rev-vdW-DF2 run on Ge2SbTe5V (space group P3m1), under biaxial strain of -1.6% in the (0001) plane finished: V/N = 27.3 A^3/atom
PET-MAD-S 1.6 (machine-learned potential) run on SrMgS2 (space group R-3m), +2% uniaxial strain along [11-20] (remark: without LO-TO splitting) finished: highest Γ-point phonon frequency = 284 cm-1
SevenNet-l3i5 (machine-learned potential) run on rhombohedral LaGaO3 (space group R-3c), started as R-3c finished: V/N = 12.2 A^3/atom; vs lab value: volume = 11.91 Å³/atom (diffraction)
PET-MAD-S 1.6 (machine-learned potential) run on MgS3Se2Zn4 (space group R3m), +1.2% uniaxial strain parallel to [1-100] finished: strain-induced change in total energy = 0.742 meV/atom, uniaxial normal stress (compression negative) = 0.947 GPa
r2SCAN run on GeSi5 (space group I-4m2) finished: V/N = 20.5 A^3/atom
LDA run on SnTe (space group R3m) finished: bulk modulus K = 50 GPa; vs lab value: SnTe (NaCl type, Fm-3m): bulk modulus = 42 GPa (mean cation polyhedral modulus, equals crystal's by symmetry)
MACE-MPA-0 (machine-learned potential) run on ZrSiC2 (space group P3m1), P3m1 order with 25% unlike pairs finished: energy relative to the ordered P63mc structure = -148.3 meV/atom
PBE run on palladium monosulfide (space group Fm-3m) finished: V/N = 16.1 A^3/atom; vs lab value: PdS (P42/m): volume = 17.07 Å³/atom (diffraction)
PET-MAD-S 1.6 (machine-learned potential) run on CHfN4Ti4 (space group R3m), uniaxial strain ∥ [11-20]: +2%, transverse dimensions constant finished: strain-induced change in total energy = 5.545 meV/atom, uniaxial normal stress (compression negative) = 8.652 GPa
PBE+D3(BJ) run on ordered WS1.5Te0.5 (space group Imm2), under biaxial strain of -0.8% in the (010) plane finished: V/N = 19.1 A^3/atom
PBE run on GaP2Y (space group P3m1) finished: density ρ = 3.505 g/cm^3, avg. NN distance rNN = 2.480 Å, unit cell dimension a = 4.141 Å, c = 7.037 Å, average nearest-neighbor distance at the 4-coordinate P site = 2.576 Å
PBE run on NiAs-type MoN (space group P63/mmc) finished: DOS within ~0.2 eV of EF = 0.466 states/eV per atom, ⟨vF⟩ = 6.964 10⁵ m/s
PBE run on AuBiCuSn (space group P3m1), under biaxial strain of -1% in the (11-20) plane finished: minimum optical phonon frequency ω_min at the Γ point (imaginary modes negative) = 66.81 cm-1
PET-OMat-S (machine-learned potential) run on CrMo3N4 (space group P-3m1), ordered, space group P3m1, 12% unlike pairs finished: energy relative to the ordered P-3m1 structure = 0.004 meV/atom
PBEsol run on Ag2CMg2O (space group R3m), under biaxial strain of +1.6% in the (0001) plane finished: unit cell dimension a = 3.263 Å, c = 29.51 Å, density ρ = 5.352 g/cm^3, avg. NN distance rNN = 2.223 Å, smallest first-neighbour distance of magnesium = 1.920 Å, maximum distance from Mg to its first-shell neighbors = 2.261 Å
r2SCAN run on NaAg7O4 (space group R-3m), on the lattice of CuAg7O4 finished: avg. NN distance rNN = 2.049 Å, average nearest-neighbor distance at the 2-coordinate Na site = 2.097 Å
PBE run on Co3PtGeSi3 (space group R3), -2.4% biaxial strain in the (0001) plane finished: unit cell dimension a = 6.307 Å, c = 8.286 Å, density ρ = 9.227 g/cm^3, avg. NN distance rNN = 2.362 Å, smallest first-neighbour distance of cobalt = 2.343 Å, maximum distance from Co to its first-shell neighbors = 2.923 Å
PBE run on As2Ga3P (space group P63mc) finished: energy relative to the P3m1 ordering with 17% unlike pairs = 0.168 meV/atom
LDA run on SeTe3VW (space group P3m1) finished: DOS within ~0.2 eV of EF = 0.351 states/eV per atom, spin polarization near EF = -39.69 %, largest atomic spin magnetic moment = 0.817 μ_B
r2SCAN run on PbSb (space group P6/mmm), on the lattice of SnSb finished: DOS within ~0.2 eV of EF = 0.497 states/eV per atom, ⟨vF⟩ = 14.17 10⁵ m/s
WC run on CaCu5-type lanthanum pentanickel, under biaxial strain of -1.6% in the (0001) plane finished: DOS within ~0.2 eV of EF = 1.042 states/eV per atom, spin polarization near EF = -18.58 %, largest atomic spin magnetic moment = 0.275 μ_B
MACE-MPA-0 (machine-learned potential) run on GaHPbSn (space group P3m1) finished: formation energy = 0.14 eV/atom
LDA run on Bi2FeLaO6 (space group R3) (remark: doubtful) finished: CBM effective mass = 3.38 m₀
PBEsol run on beta-Ge3N4 (space group P63/m) finished: unit cell dimension a = 8.057 Å, c = 3.085 Å, density ρ = 5.246 g/cm^3, avg. NN distance rNN = 1.837 Å, smallest first-neighbour distance of germanium = 1.835 Å, maximum distance from Ge to its first-shell neighbors = 1.850 Å; vs lab value: a = 8.038, c = 3.074 Å (β); Ge3N4 (phase not stated): density = 5.2 g/cm³